When C14 MoBe2 (space group #194) is calculated with optPBE-vdW, the mean atomic volume is 10.5 Å3/atom. We ran PBEsol on AlGaAsSb (space group #26) ((100) biaxial strain, ε = +1%) and found that its mean atomic volume is 26.0 Å3/atom. When BAs (space group #166) is calculated with r²SCAN, the mean atomic volume is 13.9 Å3/atom. Experiment gives BAs (F-43m) a volume of 13.63 Å³/atom (diffraction). We ran r²SCAN on MoZrGe2Sb2 (space group #99) and found that its mean atomic volume is 19.5 Å3/atom. When Sc3As2S (space group #71) ((100) biaxial strain, ε = -3%) is calculated with LDA, the mean atomic volume is 17.7 Å3/atom. When Ti3S2Se4 (space group #156) ((0001) biaxial strain, ε = +0.5%) is calculated with r2SCAN+D3(BJ), the mean atomic volume is 21.1 Å3/atom. We ran r²SCAN on ordered In0.5Ga0.5As (space group #8) and found that its mean atomic volume is 25.5 Å3/atom. We ran SevenNet-l3i5 (machine-learned potential) on Cu4NiCo (space group #123) and found that its mean atomic volume is 11.6 Å3/atom. We ran PBEsol on ordered Mg0.5Zn0.5Se (space group #156) (at 3 gigapascals) and found that its mean atomic volume is 23.1 Å3/atom. We ran PBEsol on CuScS2 (space group #113) and found that its mean atomic volume is 17.1 Å3/atom. Measurements on CuScS2 (P3m1) find a volume of 18.40 Å³/atom (diffraction). When SrSbAs2 (space group #12) is calculated with SevenNet-l3i5 (machine-learned potential), the mean atomic volume is 29.1 Å3/atom. When B20 NiSi (space group #198) ((001) biaxial strain, ε = -3%) is calculated with AM05, the mean atomic volume is 10.9 Å3/atom. As measured, unstrained NiSi (Pnma) has a volume of 12.09 Å³/atom (diffraction). When Ca3Al (space group Pm-3m) is calculated with PET-OMat-S (machine-learned potential), the mean atomic volume is 31.6 Å3/atom. When Ni2LaCaSi4 (space group #38) is calculated with HSE06, the mean atomic volume is 17.3 Å3/atom. When HgCu2S2Te (space group P3m1) is calculated with PBEsol, the mean atomic volume is 21.4 Å3/atom. We ran PBEsol on ScLiC (space group #216) (uniaxial strain ε = +2% along [111]) and found that its mean atomic volume is 12.3 Å3/atom. We ran PBEsol+D3(BJ) on AlSe (space group #194) and found that its mean atomic volume is 19.0 Å3/atom. We ran LDA on ZnCu2Sc3 (space group #123) and found that its mean atomic volume is 16.3 Å3/atom. We ran r²SCAN on Pt2NbTaLa (space group #119) and found that its mean atomic volume is 21.5 Å3/atom. We ran PET-MAD-S 1.6 (machine-learned potential) on Ag2CsCl2I (space group #11) and found that its mean atomic volume is 33.6 Å3/atom. When CdHgSTe (space group #160) is calculated with LDA, the mean atomic volume is 28.5 Å3/atom. We ran PBEsol+D3(BJ) on HfBa2Se4 (space group #139) and found that its mean atomic volume is 29.1 Å3/atom. When TaLiNaCsS4 (space group #82) is calculated with rSCAN, the mean atomic volume is 27.8 Å3/atom. When TaNbMo3 (space group I4mm) is calculated with SevenNet-0 (machine-learned potential), the mean atomic volume is 16.8 Å3/atom. We ran rigid-ion Morse (force field) on Al2ZnO4 spinel ((001) biaxial strain, ε = -0.5%) and found that its mean atomic volume is 9.3 Å3/atom. In experiments on unstrained Al2ZnO4 (Fd-3m), the volume is 9.44 Å³/atom (diffraction). When InSb3STe5 (space group #6) is calculated with rVV10, the mean atomic volume is 32.2 Å3/atom. We ran PET-OMat-S (machine-learned potential) on GaTa4GeC2 (space group #187) and found that its mean atomic volume is 14.4 Å3/atom. We ran PBEsol on Cd2Mn2SeTe3 (space group P3m1) (remark: not the ground state) and found that its mean atomic volume is 30.5 Å3/atom. When orthorhombic NiGe (space group Pnma) (+1.6% biaxial strain in the (010) plane) is calculated with r²SCAN, the mean atomic volume is 13.4 Å3/atom. Measurements on unstrained NiGe (Pnma) find a volume of 13.40 Å³/atom (diffraction). When ZnNaSeH (space group #166) ((11-20) biaxial strain, ε = -1.5%) is calculated with PBEsol, the mean atomic volume is 17.6 Å3/atom. When Ga5AlP2As4 (space group R3) (+3.6% uniaxial strain along [1-100]) is calculated with SevenNet-0 (machine-learned potential), the mean atomic volume is 23.0 Å3/atom. We ran AM05 on Ti2Te (space group #139) and found that its mean atomic volume is 17.8 Å3/atom.